Calculated properties

crystal  symmetry  case  method  remark  result  measured
CaMg2 (10-10) surface  P6_3/mmc  d_slab = 10.8 Å  GGA-PBEsol  doubtful  average DOS within approximately ±0.2 eV of the Fermi level 0.846 states/eV per atom  -
MgAg3  I4/mmm  neutral Mg-on-Ag antisite (site 1 of 2), 32-atom cell  PBE+D3(BJ)  -  average DOS within approximately ±0.4 eV of the Fermi level 0.271 states/eV per atom  -
KFe2As2  I4/mmm  -  AM05  -  net magnetic moment μ 0.29 μ_B/atom  -
KRbWCl6  F-43m  -  DFT-LDA  -  average DOS within approximately ±0.4 eV of the Fermi level 0.720 states/eV per atom  -
TiBiFeRuO6  R3  -  PW91  -  net magnetic moment μ 0.50 μ_B/atom  -
LiMgPtSn  F-43m  -  TPSS  -  average DOS within approximately ±0.4 eV of the Fermi level 0.258 states/eV per atom  -
ordered RuGe0.5Si0.5 (100) surface  P2_1  d_slab = 14.4 Å  GGA-PBE  -  surface energy σ 1.76 J/m^2  -
ordered W0.5Mo0.5S2  Pmma  2D form, 3L  PBE0@PBE  -  calculated energy band gap 2.21 eV  W0.5Mo0.5S2 (alloy, P63/mmc): optical gap = 1.87 eV (1 layer, reflectance contrast at room temperature)